DFT results

r²SCAN gives I substituting for Se (site 4 of 4) in MgZnSSe (Pm) (1 in 8) a total spin magnetic moment of the cell of 0.937 μB and a largest atomic spin magnetic moment of 0.159 μB. TASK predicts that the (010) surface of orthorhombic Ca2PF (Pmmn, No. 59) (6.4 Å slab) has an ionization potential of 1.33 eV. r²SCAN gives the (11-20) surface of hexagonal Gd2O3 (P-3m1) (5.6 Å film) a largest atomic spin magnetic moment of 6.751 μB. HSE predicts that monoclinic LiGaS2 (Cm, No. 8) has a theoretical band-gap energy of 2.21 eV. When LiGaS2 (Pna21) is measured, the optical gap is 4.02 eV (at 80 K, from a Tauc plot of absorption, on a single crystal).